Computed values

PdNi3 (space group C2/m), spins ferromagnetic / HISS / magnetic moment per atom: 0.67 Bohr magnetons per atom; vs measured: Ni0.75Pd0.25 (alloy, Fm-3m): saturation moment per atom 0.59 μB
Au4CoSn2S7 (space group C2) / rSCAN (remark: not the ground state; doubtful: it includes the strain energy of another functional's geometry) / formation enthalpy: -0.24 eV/atom